Relaxed structures from a DFT study of Ca on Ga's site in GaSb (F-43m)

They can include metastable forms and reference structures, such as a clean host or a free molecule. Learned potentials proposed many of the starting structures, and made any amorphous part.

A periodic cell (CaGa26Sb27, charge -1), relaxed in r2SCAN+rVV10 with forces of up to 0.22 eV/Å left:
54
Lattice="9.157 0 -9.157 0 9.157 -9.157 9.157 9.157 0" pbc="T T T"
Ca 17.797 17.508 -17.794
Sb 10.538 10.592 -16.896
Sb 13.666 13.655 -16.874
Sb 15.997 16 -15.992
Ga 12.201 9.28 -15.311
Ga 9.239 12.231 -15.313
Ga 15.281 12.254 -15.278
Ga 12.275 15.285 -15.291
Sb 10.719 7.691 -13.751
Sb 13.757 10.724 -13.752
Sb 10.733 13.763 -13.794
Sb 7.682 10.764 -13.738
Sb 16.875 13.661 -13.67
Sb 13.701 16.882 -13.697
Ga 6.144 6.133 -12.269
Ga 9.267 15.31 -12.267
Ga 12.219 6.13 -12.21
Ga 9.163 9.181 -12.216
Ga 15.316 9.286 -12.186
Ga 12.241 12.257 -12.229
Ga 9.154 2.966 -12.112
Sb 10.69 4.596 -10.691
Sb 7.644 7.652 -10.694
Sb 13.756 7.692 -10.71
Sb 4.591 10.72 -10.696
Sb 10.71 10.715 -10.704
Sb 7.711 13.785 -10.736
Sb 13.818 13.755 -10.726
Sb 10.711 16.81 -10.668
Sb 16.893 10.599 -10.521
Ga 6.165 3.075 -9.208
Ga 3.145 6.135 -9.244
Ga 9.173 6.127 -9.158
Ga 6.121 9.187 -9.171
Ga 12.224 9.184 -9.151
Ga 9.18 12.231 -9.167
Sb 13.742 10.763 -7.666
Sb 10.752 13.78 -7.7
Sb 7.644 4.614 -7.626
Sb 4.585 7.683 -7.638
Sb 10.701 7.658 -7.631
Sb 7.654 10.71 -7.641
Ga 6.086 0.128 -6.075
Ga 3.068 3.104 -6.1
Ga 0.102 6.056 -6.06
Ga 6.139 6.178 -6.115
Ga 9.184 9.189 -6.101
Sb 4.604 4.639 -4.594
Sb 7.653 7.688 -4.56
Sb 10.703 10.719 -4.567
Ga 6.12 3.108 -3.06
Ga 3.024 0.027 -3.009
Ga 6.059 6.053 -0.096
Ga 2.961 2.966 -0.004

A periodic cell (CaGa26Sb27, charge -1), relaxed in r2SCAN+rVV10 with forces of up to 0.22 eV/Å left:
54
Lattice="9.157 0 -9.157 0 9.157 -9.157 9.157 9.157 0" pbc="T T T"
Ga 12.152 12.183 -18.246
Ga 15.194 15.292 -18.187
Sb 10.565 10.502 -16.994
Sb 13.656 13.732 -16.741
Sb 16.777 16.813 -16.739
Ga 9.2 12.067 -15.383
Ga 12.167 9.268 -15.283
Ga 15.239 12.253 -15.219
Ga 12.183 15.277 -15.197
Ga 9.056 6.152 -15.148
Sb 10.616 13.628 -13.815
Sb 13.755 16.883 -13.757
Sb 10.688 7.681 -13.721
Sb 7.644 10.711 -13.728
Sb 13.712 10.714 -13.713
Sb 16.72 13.777 -13.644
Ga 12.206 6.172 -12.164
Ga 9.155 9.181 -12.184
Ga 12.207 12.251 -12.175
Ga 9.087 3.107 -12.148
Ga 6.017 6.139 -12.144
Ga 15.276 9.287 -12.14
Sb 11.486 16.007 -11.437
Sb 10.694 4.608 -10.658
Sb 7.627 7.646 -10.666
Sb 13.753 7.686 -10.641
Sb 4.597 10.746 -10.639
Sb 10.675 10.713 -10.649
Sb 16.912 10.653 -10.575
Sb 13.78 13.673 -10.561
Sb 7.591 13.784 -10.593
Ca 9.505 17.465 -9.79
Ga 6.183 2.996 -9.124
Ga 9.16 6.122 -9.133
Ga 6.113 9.174 -9.138
Ga 12.208 9.191 -9.117
Ga 9.158 12.235 -9.114
Ga 3.077 6.072 -9.011
Sb 7.654 4.584 -7.596
Sb 4.591 7.677 -7.575
Sb 10.681 7.655 -7.6
Sb 7.615 10.717 -7.59
Sb 13.736 10.722 -7.594
Sb 10.604 13.787 -7.526
Ga 6.132 0.033 -6.108
Ga 3.056 3.11 -6.067
Ga 6.13 6.12 -6.073
Ga 9.167 9.187 -6.075
Sb 10.635 10.779 -4.553
Sb 4.581 4.634 -4.534
Sb 7.618 7.693 -4.53
Ga 3.062 0.132 -3.062
Ga 9.093 6.023 -3.111
Ga 6.126 3.093 -3.036

A periodic cell (CaGa26Sb27, net moment 1 μB), relaxed in r2SCAN+rVV10 with forces of up to 0.16 eV/Å left:
54
Lattice="9.157 0 -9.157 0 9.157 -9.157 9.157 9.157 0" pbc="T T T"
Ga 12.069 12.097 -18.273
Sb 10.457 10.416 -17.017
Sb 13.617 13.649 -16.796
Sb 16.377 16.58 -16.319
Ga 9.197 12.093 -15.4
Ga 12.144 9.267 -15.326
Ga 15.245 12.25 -15.249
Ga 9.144 6.101 -15.117
Sb 10.67 13.648 -13.853
Sb 13.712 10.702 -13.756
Sb 10.703 7.69 -13.713
Sb 7.665 10.774 -13.676
Sb 13.726 16.823 -13.738
Sb 16.782 13.684 -13.647
Ga 6.11 6.134 -12.194
Ga 12.217 6.157 -12.176
Ga 9.161 9.182 -12.183
Ga 15.287 9.291 -12.177
Ga 12.219 12.251 -12.223
Ga 9.131 3.03 -12.12
Sb 11.197 16.531 -11.127
Sb 10.696 4.595 -10.673
Sb 7.642 7.652 -10.67
Sb 13.751 7.696 -10.668
Sb 10.692 10.731 -10.676
Sb 13.823 13.674 -10.678
Sb 16.912 10.597 -10.559
Sb 4.64 10.778 -10.643
Sb 7.685 13.862 -10.622
Ca 8.945 17.211 -9.414
Ga 6.197 3.024 -9.174
Ga 9.161 6.106 -9.152
Ga 3.2 6.09 -9.148
Ga 15.139 6.093 -9.085
Ga 6.132 9.183 -9.149
Ga 12.206 9.191 -9.139
Ga 9.175 12.245 -9.137
Sb 13.696 10.789 -7.651
Sb 10.653 13.861 -7.65
Sb 7.643 4.595 -7.613
Sb 4.604 7.69 -7.604
Sb 10.675 7.659 -7.638
Sb 7.639 10.732 -7.617
Ga 3.036 3.182 -6.119
Ga 12.194 6.121 -6.118
Ga 6.139 6.153 -6.09
Ga 9.176 9.19 -6.105
Ga 5.997 0.23 -5.986
Sb 4.588 4.656 -4.564
Sb 7.645 7.7 -4.558
Sb 10.659 10.793 -4.616
Ga 3.165 0.24 -3.154
Ga 9.221 6.089 -3.176
Ga 6.142 3.185 -3.015

A periodic cell (CaGa26Sb27, charge +1), relaxed in HSE06:
54
Lattice="9.157 0 -9.157 0 9.157 -9.157 9.157 9.157 0" pbc="T T T"
Ga 12.059 12.059 -18.295
Sb 10.455 10.402 -17.01
Sb 13.628 13.598 -16.822
Sb 16.188 16.629 -16.209
Ga 9.188 12.073 -15.405
Ga 12.141 9.265 -15.334
Ga 15.23 12.208 -15.245
Ga 9.059 6.144 -15.092
Sb 10.653 13.618 -13.836
Sb 13.751 16.657 -13.773
Sb 10.692 7.696 -13.724
Sb 13.722 10.645 -13.745
Sb 7.665 10.816 -13.625
Sb 16.803 13.604 -13.646
Ga 6.158 6.043 -12.159
Ga 12.17 6.127 -12.188
Ga 9.151 9.167 -12.178
Ga 15.309 9.262 -12.16
Ga 12.223 12.212 -12.242
Ga 18.282 12.067 -12.082
Sb 11.218 16.674 -11.234
Sb 10.673 4.533 -10.688
Sb 7.646 7.625 -10.669
Sb 13.707 7.69 -10.706
Sb 10.668 10.743 -10.686
Sb 4.69 10.804 -10.651
Sb 13.813 13.62 -10.674
Sb 7.705 13.956 -10.605
Sb 16.981 10.416 -10.484
Ga 3.204 6.154 -9.252
Ga 9.148 6.047 -9.165
Ga 6.14 9.168 -9.158
Ga 12.161 9.165 -9.168
Ga 15.385 12.086 -9.203
Ga 9.153 12.269 -9.159
Ca 9.115 17.056 -9.158
Ga 15.081 6.131 -9.083
Sb 10.652 7.623 -7.662
Sb 13.598 10.828 -7.691
Sb 10.585 13.975 -7.723
Sb 7.626 4.535 -7.637
Sb 4.592 7.693 -7.622
Sb 7.634 10.74 -7.64
Ga 2.974 3.283 -6.174
Ga 12.145 6.037 -6.178
Ga 6.132 6.133 -6.139
Ga 9.152 9.166 -6.145
Ga 5.922 0.408 -5.952
Sb 10.648 10.805 -4.701
Sb 4.571 4.675 -4.589
Sb 7.615 7.689 -4.598
Ga 3.246 0.363 -3.251
Ga 9.243 6.143 -3.215
Ga 6.154 3.271 -2.997

A periodic cell (CaGa26Sb27, net moment 1 μB), relaxed in HSE06:
54
Lattice="9.157 0 -9.157 0 9.157 -9.157 9.157 9.157 0" pbc="T T T"
Sb 10.482 10.495 -16.949
Sb 13.62 13.618 -16.84
Sb 16.118 16.28 -16.132
Ga 9.214 12.163 -15.362
Ga 12.164 9.261 -15.335
Ga 15.255 12.237 -15.273
Ga 9.186 6.051 -15.133
Sb 13.732 10.688 -13.768
Sb 10.687 13.704 -13.818
Sb 13.766 16.793 -13.787
Sb 10.705 7.686 -13.738
Sb 7.675 10.782 -13.696
Sb 16.825 13.628 -13.651
Ga 6.144 6.104 -12.23
Ga 12.196 6.116 -12.205
Ga 9.157 9.174 -12.206
Ga 15.302 9.269 -12.194
Ga 12.229 12.237 -12.249
Ga 18.3 12.098 -12.109
Sb 10.931 16.774 -10.923
Sb 10.678 4.564 -10.691
Sb 7.641 7.644 -10.692
Sb 13.728 7.687 -10.715
Sb 4.619 10.747 -10.689
Sb 10.691 10.73 -10.707
Sb 13.799 13.71 -10.715
Sb 7.695 13.849 -10.681
Sb 16.899 10.544 -10.533
Ga 12.073 2.919 -9.153
Ga 15.108 6.038 -9.194
Ga 3.151 6.144 -9.243
Ga 9.157 6.096 -9.169
Ga 6.123 9.181 -9.176
Ga 12.194 9.177 -9.169
Ga 9.164 12.243 -9.171
Ga 15.337 12.191 -9.224
Ca 8.838 17.329 -8.971
Sb 10.677 7.646 -7.655
Sb 13.682 10.792 -7.695
Sb 10.674 13.852 -7.709
Sb 7.632 4.585 -7.638
Sb 4.585 7.685 -7.642
Sb 7.64 10.724 -7.649
Ga 12.208 6.099 -6.155
Ga 6.053 0.254 -6.074
Ga 3.029 3.168 -6.137
Ga 6.132 6.16 -6.131
Ga 9.169 9.184 -6.129
Sb 4.589 4.649 -4.599
Sb 7.638 7.689 -4.584
Sb 10.686 10.748 -4.628
Ga 3.159 0.144 -3.166
Ga 9.244 6.148 -3.149
Ga 6.124 3.165 -3.039

A periodic cell (CaGa26Sb27, charge -1), relaxed in HSE06:
54
Lattice="9.157 0 -9.157 0 9.157 -9.157 9.157 9.157 0" pbc="T T T"
Ga 12.051 12.054 -18.278
Ga 15.205 15.21 -18.069
Sb 10.326 10.389 -17.148
Sb 13.615 13.61 -16.787
Sb 16.822 16.843 -16.651
Ga 12.037 9.262 -15.435
Ga 9.196 12.056 -15.42
Ga 12.208 15.238 -15.261
Ga 9.147 6.104 -15.199
Ga 6.097 9.151 -15.188
Ga 15.256 12.213 -15.248
Sb 10.682 13.613 -13.852
Sb 13.633 10.679 -13.838
Sb 10.708 7.674 -13.736
Sb 7.645 10.724 -13.715
Sb 16.79 13.724 -13.711
Sb 13.736 16.763 -13.728
Ga 9.408 15.217 -12.258
Ga 9.174 3.109 -12.172
Ga 6.124 6.107 -12.188
Ga 12.257 6.187 -12.179
Ga 3.124 9.154 -12.207
Ga 9.17 9.174 -12.2
Ga 15.262 9.457 -12.211
Ga 12.223 12.214 -12.215
Ga 6.144 12.27 -12.174
Sb 10.736 4.629 -10.664
Sb 7.647 7.65 -10.667
Sb 4.604 10.726 -10.667
Sb 10.705 10.698 -10.661
Sb 13.757 13.724 -10.678
Sb 13.812 7.69 -10.634
Sb 7.681 13.792 -10.633
Sb 10.818 16.851 -10.633
Sb 16.935 10.792 -10.531
Ga 3.116 6.105 -9.161
Ga 6.138 3.108 -9.136
Ga 9.177 6.123 -9.137
Ga 6.117 9.175 -9.142
Ga 12.254 9.201 -9.11
Ga 9.204 12.233 -9.111
Sb 7.651 4.629 -7.578
Sb 4.581 7.676 -7.603
Sb 10.705 7.662 -7.61
Sb 7.656 10.699 -7.608
Sb 13.783 10.727 -7.585
Sb 10.715 13.786 -7.597
Ga 3.085 3.095 -6.068
Ga 6.139 6.187 -6.056
Ga 9.207 9.202 -6.058
Sb 4.614 4.643 -4.543
Sb 7.684 7.691 -4.501
Sb 10.728 10.727 -4.525
Ca 7.904 7.851 -1.249

A periodic cell (CaGa26Sb27, charge +1), relaxed in DD-RSH-CAM:
54
Lattice="9.157 0 -9.157 0 9.157 -9.157 9.157 9.157 0" pbc="T T T"
Ga 12.049 12.048 -18.301
Sb 10.434 10.374 -17.03
Sb 13.615 13.591 -16.823
Sb 16.177 16.636 -16.198
Ga 9.183 12.063 -15.414
Ga 12.138 9.266 -15.338
Ga 15.232 12.216 -15.247
Ga 9.052 6.146 -15.086
Sb 10.652 13.611 -13.846
Sb 13.752 16.664 -13.774
Sb 10.69 7.697 -13.724
Sb 13.723 10.654 -13.747
Sb 7.668 10.82 -13.613
Sb 16.804 13.594 -13.632
Ga 6.156 6.046 -12.162
Ga 12.176 6.13 -12.192
Ga 9.151 9.165 -12.174
Ga 15.311 9.264 -12.158
Ga 12.222 12.218 -12.241
Ga 18.286 12.052 -12.072
Sb 11.228 16.683 -11.244
Sb 10.677 4.539 -10.694
Sb 7.645 7.62 -10.669
Sb 13.708 7.691 -10.704
Sb 10.667 10.746 -10.685
Sb 4.702 10.81 -10.65
Sb 13.826 13.612 -10.673
Sb 7.717 13.979 -10.595
Sb 17.001 10.384 -10.462
Ga 3.211 6.156 -9.258
Ga 9.149 6.045 -9.164
Ga 6.145 9.166 -9.159
Ga 12.158 9.164 -9.169
Ga 15.395 12.073 -9.199
Ga 9.152 12.272 -9.158
Ca 9.114 16.987 -9.157
Ga 15.076 6.133 -9.078
Sb 10.652 7.62 -7.663
Sb 13.586 10.833 -7.693
Sb 10.573 13.998 -7.735
Sb 7.62 4.541 -7.633
Sb 4.593 7.694 -7.624
Sb 7.635 10.741 -7.639
Ga 2.964 3.301 -6.185
Ga 12.146 6.042 -6.176
Ga 6.127 6.135 -6.133
Ga 9.153 9.164 -6.147
Ga 5.912 0.427 -5.942
Sb 10.647 10.81 -4.712
Sb 4.571 4.667 -4.588
Sb 7.615 7.692 -4.598
Ga 3.257 0.381 -3.263
Ga 9.247 6.147 -3.22
Ga 6.166 3.289 -2.987

A periodic cell (CaGa26Sb27, net moment 1 μB), relaxed in DD-RSH-CAM:
54
Lattice="9.157 0 -9.157 0 9.157 -9.157 9.157 9.157 0" pbc="T T T"
Sb 10.443 10.456 -16.98
Sb 13.605 13.607 -16.849
Sb 16.082 16.232 -16.095
Ga 9.218 12.154 -15.372
Ga 12.156 9.275 -15.345
Ga 15.256 12.25 -15.274
Ga 9.193 6.056 -15.136
Sb 13.735 10.691 -13.773
Sb 10.688 13.704 -13.824
Sb 13.762 16.809 -13.785
Sb 10.711 7.692 -13.742
Sb 7.679 10.786 -13.695
Sb 16.835 13.623 -13.643
Ga 12.229 12.241 -12.251
Ga 6.143 6.111 -12.239
Ga 12.198 6.12 -12.206
Ga 9.156 9.173 -12.207
Ga 15.311 9.285 -12.187
Ga 18.298 12.085 -12.092
Sb 10.926 16.804 -10.912
Sb 10.68 4.567 -10.692
Sb 7.64 7.642 -10.692
Sb 13.734 7.692 -10.72
Sb 10.693 10.728 -10.709
Sb 4.626 10.757 -10.685
Sb 13.806 13.709 -10.721
Sb 7.707 13.861 -10.681
Sb 16.928 10.511 -10.495
Ga 3.157 6.155 -9.252
Ga 12.053 2.902 -9.154
Ga 15.106 6.037 -9.198
Ga 9.156 6.096 -9.167
Ga 6.125 9.183 -9.174
Ga 12.195 9.176 -9.171
Ga 9.166 12.243 -9.173
Ga 15.346 12.186 -9.227
Ca 8.81 17.248 -8.949
Sb 10.677 7.647 -7.654
Sb 13.681 10.797 -7.7
Sb 10.677 13.862 -7.722
Sb 7.631 4.584 -7.635
Sb 4.584 7.689 -7.638
Sb 7.64 10.727 -7.648
Ga 12.214 6.104 -6.154
Ga 6.062 0.255 -6.084
Ga 3.026 3.178 -6.144
Ga 6.132 6.165 -6.128
Ga 9.168 9.186 -6.129
Sb 4.59 4.649 -4.6
Sb 7.637 7.693 -4.581
Sb 10.682 10.757 -4.633
Ga 3.162 0.163 -3.168
Ga 9.255 6.161 -3.149
Ga 6.132 3.175 -3.036

A periodic cell (CaGa26Sb27, charge -1), relaxed in DD-RSH-CAM:
54
Lattice="9.157 0 -9.157 0 9.157 -9.157 9.157 9.157 0" pbc="T T T"
Ga 12.032 12.033 -18.276
Ga 15.205 15.21 -18.058
Sb 10.284 10.346 -17.19
Sb 13.604 13.598 -16.792
Sb 16.835 16.856 -16.651
Ga 12.018 9.267 -15.454
Ga 9.199 12.036 -15.439
Ga 12.207 15.234 -15.262
Ga 9.151 6.104 -15.195
Ga 6.099 9.158 -15.183
Ga 15.252 12.214 -15.248
Sb 10.676 13.602 -13.863
Sb 13.622 10.672 -13.849
Sb 10.715 7.677 -13.735
Sb 7.648 10.732 -13.71
Sb 16.788 13.721 -13.71
Sb 13.735 16.76 -13.729
Ga 9.419 15.217 -12.258
Ga 9.181 3.112 -12.168
Ga 6.125 6.108 -12.187
Ga 12.266 6.192 -12.176
Ga 3.129 9.161 -12.205
Ga 9.17 9.174 -12.201
Ga 15.263 9.47 -12.21
Ga 12.223 12.215 -12.22
Ga 6.147 12.282 -12.171
Sb 10.746 4.634 -10.661
Sb 7.648 7.649 -10.666
Sb 4.61 10.734 -10.665
Sb 10.705 10.698 -10.664
Sb 13.758 13.722 -10.681
Sb 13.821 7.696 -10.628
Sb 7.687 13.802 -10.628
Sb 10.818 16.864 -10.62
Sb 16.949 10.79 -10.517
Ga 3.12 6.105 -9.156
Ga 6.141 3.112 -9.129
Ga 9.177 6.12 -9.137
Ga 6.116 9.175 -9.142
Ga 12.253 9.202 -9.11
Ga 9.203 12.232 -9.112
Sb 7.654 4.633 -7.569
Sb 4.583 7.679 -7.596
Sb 10.704 7.66 -7.61
Sb 7.653 10.699 -7.607
Sb 13.783 10.727 -7.585
Sb 10.714 13.787 -7.598
Ga 3.082 3.095 -6.071
Ga 9.207 9.202 -6.06
Ga 6.141 6.192 -6.046
Sb 4.611 4.641 -4.546
Sb 7.689 7.696 -4.492
Sb 10.728 10.727 -4.525
Ca 7.898 7.846 -1.255

A periodic cell (CaGa26Sb27, net moment 1 μB), relaxed in r2SCAN+rVV10 with forces of up to 0.13 eV/Å left:
54
Lattice="9.157 0 -9.157 0 9.157 -9.157 9.157 9.157 0" pbc="T T T"
Sb 10.482 10.495 -16.949
Sb 13.62 13.618 -16.84
Sb 16.118 16.28 -16.132
Ga 9.214 12.163 -15.362
Ga 12.164 9.261 -15.335
Ga 15.255 12.237 -15.273
Ga 9.186 6.051 -15.133
Sb 13.732 10.688 -13.768
Sb 10.687 13.704 -13.818
Sb 13.766 16.793 -13.787
Sb 10.705 7.686 -13.738
Sb 7.675 10.782 -13.696
Sb 16.825 13.628 -13.651
Ga 6.144 6.104 -12.23
Ga 12.196 6.116 -12.205
Ga 9.157 9.174 -12.206
Ga 15.302 9.269 -12.194
Ga 12.229 12.237 -12.249
Ga 18.3 12.098 -12.109
Sb 10.931 16.774 -10.923
Sb 10.678 4.564 -10.691
Sb 7.641 7.644 -10.692
Sb 13.728 7.687 -10.715
Sb 4.619 10.747 -10.689
Sb 10.691 10.73 -10.707
Sb 13.799 13.71 -10.715
Sb 7.695 13.849 -10.681
Sb 16.899 10.544 -10.533
Ga 12.073 2.919 -9.153
Ga 15.108 6.038 -9.194
Ga 3.151 6.144 -9.243
Ga 9.157 6.096 -9.169
Ga 6.123 9.181 -9.176
Ga 12.194 9.177 -9.169
Ga 9.164 12.243 -9.171
Ga 15.337 12.191 -9.224
Ca 8.838 17.329 -8.971
Sb 10.677 7.646 -7.655
Sb 13.682 10.792 -7.695
Sb 10.674 13.852 -7.709
Sb 7.632 4.585 -7.638
Sb 4.585 7.685 -7.642
Sb 7.64 10.724 -7.649
Ga 12.208 6.099 -6.155
Ga 6.053 0.254 -6.074
Ga 3.029 3.168 -6.137
Ga 6.132 6.16 -6.131
Ga 9.169 9.184 -6.129
Sb 4.589 4.649 -4.599
Sb 7.638 7.689 -4.584
Sb 10.686 10.748 -4.628
Ga 3.159 0.144 -3.166
Ga 9.244 6.148 -3.149
Ga 6.124 3.165 -3.039
